DFT results

According to SevenNet-l3i5 (machine-learned potential), rhombohedral Ge7Si3 (R3m) (remark: without LO-TO splitting) has a highest Γ-point phonon frequency of 418 cm^-1.

At the LDA level, trigonal Bi2SbTe2S (P-3m1) (remark: without LO-TO splitting) shows a highest Γ-point phonon frequency of 177 cm^-1.

According to MACE-MPA-0 (machine-learned potential), monoclinic HfTi3Ge2Si6 (P2) (remark: without LO-TO splitting) has a highest Γ-point phonon frequency of 337 cm^-1.

According to MACE-MPA-0 (machine-learned potential), hexagonal Ta3Pt3Ge2Si (P-6) (remark: without LO-TO splitting) has a highest Γ-point phonon frequency of 401 cm^-1.

According to GGA-PBE, Nb6As5P (C2) (remark: without LO-TO splitting) has a highest Γ-point phonon frequency of 346 cm^-1.

According to SevenNet-l3i5 (machine-learned potential), hexagonal ZrTaN2 (P-6) (remark: without LO-TO splitting) has a highest Γ-point phonon frequency of 615 cm^-1.

At the MACE-MPA-0+D3(BJ) (machine-learned potential) level, trigonal Al4Te2SeS (P3m1) (remark: without LO-TO splitting) shows a highest Γ-point phonon frequency of 400 cm^-1.

According to LDA, wurtzite InSb (ε_biax = +3% in the (11-20) plane, all other strains zero) (remark: without LO-TO splitting) has a highest Γ-point phonon frequency of 170 cm^-1. When unstrained InSb (F-43m) is measured, the highest zone-centre phonon is 184.8 cm⁻¹.

According to CHGNet 0.3.0 (machine-learned potential), tetragonal PbGdV2O5 (P4/mmm) (remark: without LO-TO splitting) has a highest Γ-point phonon frequency of 359 cm^-1.

At the SevenNet-l3i5+D3(BJ) (machine-learned potential) level, rhombohedral InGaSe2 (R3m) (remark: without LO-TO splitting) shows a highest Γ-point phonon frequency of 260 cm^-1.

According to PBEsol+D3(BJ), normal spinel Mg2TiO4 (remark: without LO-TO splitting) has a highest Γ-point phonon frequency of 782 cm^-1. In the lab, Mg2TiO4 (alloy, Fd-3m) shows a highest zone-centre phonon of 728 cm⁻¹ (Raman spectroscopy).

At the r2SCAN+rVV10 level, monoclinic SnHfS2Se2 (P2/m) (remark: without LO-TO splitting) shows a highest Γ-point phonon frequency of 313 cm^-1.

According to SevenNet-l3i5 (machine-learned potential), orthorhombic Ru4Rh2CoCuAl8 (Cmmm) (remark: without LO-TO splitting) has a highest Γ-point phonon frequency of 375 cm^-1.

At the SevenNet-0 (machine-learned potential) level, Sc4LiPb (P-6m2) (remark: without LO-TO splitting) shows a highest Γ-point phonon frequency of 200 cm^-1.

According to SevenNet-0 (machine-learned potential), monoclinic ZnIn4SiN6 (Cm) (remark: without LO-TO splitting) has a highest Γ-point phonon frequency of 727 cm^-1.

According to SevenNet-l3i5 (machine-learned potential), tetragonal AuInHf2O6 (P4/mmm) (remark: without LO-TO splitting) has a highest Γ-point phonon frequency of 714 cm^-1.